Calculated properties

HSE06 run on orthorhombic InS (Pnnm), -1.5% uniaxial strain along [100] finished: electron effective mass m* = 0.41 m0; vs experiment: unstrained InS (orthorhombic, Pnnm): electron mass 0.4 m_e
PBEsol run on hexagonal Co3Mn (P6_3/mmc) (remark: doubtful: it relaxed to a cell whose proportions differ from the given one's by over 8%) finished: density of states within about 0.2 eV of the Fermi energy = 1.296 states/eV per atom, spin polarisation near the Fermi level = -39.73 %, largest on-site spin moment = 2.027 μB; vs experiment: Co0.75Mn0.25 (alloy, Fm-3m): ordered moment 0.6 μB (for Co, average moment)